FeOCl (Pmmn): theory against experiment

### Density
| source | value | notes |
|---|---|---|
| DFT-PBE | 3.21 g/cm³ | calculated |
| r2SCAN+U | 3.46 g/cm³ | calculated |
| r2SCAN+U+rVV10 | 3.62 g/cm³ | calculated |
| DFT (r2SCAN) | 3.52 g/cm³ | calculated |
| rev-vdW-DF2 | 3.782 g/cm³ | calculated |
| r2SCAN+rVV10 | 3.68 g/cm³ | calculated |
| lab | 3.606 g/cm³ | single crystal, X-ray density |

### Volume
| source | value | notes |
|---|---|---|
| PBE0 | 18.44 Å³/atom | calculated |
| DFT (LDA) | 13.23 Å³/atom | calculated |
| LAK | 16.7 Å³/atom | calculated |
| HSEsol | 17.05 Å³/atom | calculated |
| PET-OMATPES (a learned potential that was trained on r2SCAN), at its own relaxed structure and not DFT's | 16.96 Å³/atom | calculated |
| PBE+U | 19.17 Å³/atom | calculated |
| DFT-PBE | 18.53 Å³/atom | calculated |
| DFT (r2SCAN) | 16.88 Å³/atom | calculated |
| BEEF-vdW | 17.5 Å³/atom | calculated |
| vdW-DF2 | 17.31 Å³/atom | calculated |
| r2SCAN0 | 16.95 Å³/atom | calculated |
| DFT-PBEsol | 16.4 Å³/atom | calculated |
| r2SCAN+U | 17.15 Å³/atom | calculated |
| hybrid DFT (HSE06) | 18.45 Å³/atom | calculated |
| lab | 16.47 Å³/atom | diffraction |

### Formation energy
| source | value | notes |
|---|---|---|
| DFT-PBE | -1.053 eV/atom | calculated |
| BEEF-vdW, with its ensemble's spread | -1.135 eV/atom | calculated |
| r2SCAN+rVV10 | -1.469 eV/atom | calculated |
| PBE0 | -1.489 eV/atom | calculated |
| vdW-DF-cx | -1.141 eV/atom | calculated |
| PBE+U | -1.4 eV/atom | calculated |
| r2SCAN+U | -1.418 eV/atom | calculated |
| r2SCAN+U+rVV10 | -1.421 eV/atom | calculated |
| rVV10 | -1.198 eV/atom | calculated |
| hybrid DFT (HSE06) | -1.485 eV/atom | calculated |
| DFT (LDA) | -1.15 eV/atom | calculated |
| DFT-PBEsol | -1.05 eV/atom | calculated |
| PET-OMATPES (a learned potential that was trained on r2SCAN), at its own relaxed structure and not DFT's | -1.327 eV/atom | calculated |
| HSEsol | -1.501 eV/atom | calculated |
| lab | -414.2 kJ/mol, or -1.431 eV/atom | formation enthalpy, powder, 298 K, calorimetry |
| lab | -99.1 kcal/mol, or -1.43 eV/atom | formation enthalpy, 298 K |
| lab | -411 kJ/mol, or -1.42 eV/atom | formation enthalpy, powder, 298.15 K, HCl solution calorimetry |
| lab | -407.1 kJ/mol, or -1.406 eV/atom | formation enthalpy, 298 K |

### Band gap
| source | value | notes |
|---|---|---|
| G0W0@HSE06 with spin-orbit coupling, on the r2SCAN+U+rVV10 structure | 3.95 eV | calculated |
| DFT (r2SCAN) | 1.31 eV | calculated |
| G0W0@r2SCAN, on the r2SCAN+U+rVV10 structure | 2.51 eV | calculated |
| DFT (LDA) | 0.00 eV | calculated |
| r2SCAN+rVV10 | 1.27 eV | calculated |
| PBE0 | 4.04 eV | calculated |
| r2SCAN0 | 4.71 eV | calculated |
| DFT-PBEsol | 0.13 eV | calculated |
| LDA+U | 0.97 eV | calculated |
| LAK, on the r2SCAN+U+rVV10 structure | 1.67 eV | calculated |
| DFT-PBE | 0.31 eV | calculated |
| G0W0@r2SCAN+U with spin-orbit coupling, on the r2SCAN+U+rVV10 structure | 3.43 eV | calculated |
| r2SCAN+U | 2.17 eV | calculated |
| hybrid DFT (HSE06) | 2.95 eV | calculated |
| lab | 1.9 eV | - |

### Bulk modulus
| source | value | notes |
|---|---|---|
| vdW-DF2 | 38.6 GPa | calculated |
| r2SCAN+U+rVV10 | 44 GPa | calculated |
| rev-vdW-DF2, under hydrostatic pressure | 27.6 GPa | calculated |
| DFT-PBEsol | 24.2 GPa | calculated |
| DFT (LDA) | 60.7 GPa | calculated |
| rVV10, under hydrostatic pressure | 33.9 GPa | calculated |
| vdW-DF2, Reuss's bound, as under hydrostatic pressure | 28.8 GPa | calculated |
| PBE0 | 22 GPa | calculated |
| r2SCAN+D4, Reuss's bound, as under hydrostatic pressure | 27 GPa | calculated |
| r2SCAN+rVV10 | 44.3 GPa | calculated |
| vdW-DF-cx, under hydrostatic pressure | 17.1 GPa | calculated |
| rev-vdW-DF2 | 39.1 GPa | calculated |
| BEEF-vdW, Reuss's bound, as under hydrostatic pressure | 24.8 GPa | calculated |
| optB86b-vdW, under hydrostatic pressure | 29.7 GPa | calculated |
| lab | 45 GPa | FeOCl type, 6 K, XRD equation of state |